We ran optB88-vdW on orthorhombic Nb3TaS8 in Imm2 (at 4.5 GPa) and found that its theoretical band gap is 0.00 eV.
When orthorhombic Al2Ru in Fddd ((001) in-plane biaxial strain of -2%) is calculated with HSE12, the theoretical band gap is 0.67 eV. Experimentally, unstrained Al2Ru (Fddd) has a band gap of 0.3 eV (polycrystal, 95% dense, Arrhenius fit of resistivity above 500 K).
We ran PBEsol on rhombohedral Ga4BN2P3 in R3m and found that its theoretical band gap is 0.00 eV.
We ran HSE06 on orthorhombic Ag4TiMg in Cmmm (uniaxial strain ∥ [100]: +1.5%, transverse dimensions constant) and found that its theoretical band gap is 0.00 eV.
We ran HSE12 on Cd4SeS3 in Cmmm and found that its theoretical band gap is 1.06 eV.
We ran PBEsol on trigonal ZnHg5Se5Te in P3 (lattice parameters set to Cd5ZnSe5Te values) and found that its theoretical band gap is 0.00 eV.
We ran HSE06 on Cs4TaV3N8 in P-4m2 (on the lattice of Cs4TaNb3N8) and found that its theoretical band gap is 1.26 eV.
We ran PBEsol on BaSrNi2Sn2 in Cm (+0.75% biaxial strain in the (001) plane) and found that its theoretical band gap is 0.00 eV.
We ran HSE06+D3(BJ) on orthorhombic mercury oxide and found that its theoretical band gap is 2.24 eV. When it is measured, the band gap is 1.9 eV (powder).
When Ta3Mo5 in Imm2 is calculated with HISS, the theoretical band gap is 0.00 eV.
We ran evGW0@r2SCAN on monoclinic C8H18N2O4 in C2/m and found that its theoretical band gap is 8.50 eV.
When hexagonal GaNbZrC in P-6m2 (P-6m2-type order, 33% pairs of dissimilar atoms) is calculated with HSE06, the theoretical band gap is 0.00 eV.
When Ca7Sb3O2 in I4/mmm (on the lattice of Ca7Bi3O2) is calculated with MS-PBEl, the theoretical band gap is 0.00 eV.
When Hf2ZrS5Se in P3m1 is calculated with r2SCAN+rVV10, the theoretical band gap is 0.81 eV.
We ran PBEsol on rhombohedral GaCo2La2 in R-3m (lattice parameters set to La2Co2Si values) and found that its theoretical band gap is 0.00 eV.
When rhombohedral MnSc3Mg2S8 in R-3m is calculated with PBEsol+DMFT, the theoretical band gap is 0.00 eV.
When orthorhombic CuCo2Sr2O5 in Amm2 is calculated with HSE06 (remark: doubtful: the cells may be in different spin or electronic states, so their differences needn't come from the stated change), the theoretical band gap is 0.00 eV.
When Ca2MgTe3 in Immm is calculated with PBEsol, the theoretical band gap is 1.55 eV.
We ran PBEsol on BaMnZnF6 in P312 and found that its theoretical band gap is 1.83 eV.
We ran SCAN on InGa3As2P2 in Pmm2 and found that its theoretical band gap is 0.88 eV.
When rhombohedral In3MgCa4 in R-3m is calculated with LDA, the theoretical band gap is 0.00 eV.
We ran HSE06 on In6AlSb7 in R3m and found that its theoretical band gap is 0.49 eV.
We ran HSE06 on CdO in P63mc (at 8 GPa) and found that its theoretical band gap is 1.05 eV. Measurements on CdO (Fm-3m) at ambient pressure find an optical gap of 2.1 eV (mostly optical gaps, may exceed electronic gap).
When orthorhombic InTa7 in Cmmm (at 3 GPa) is calculated with r2SCAN, the theoretical band gap is 0.00 eV.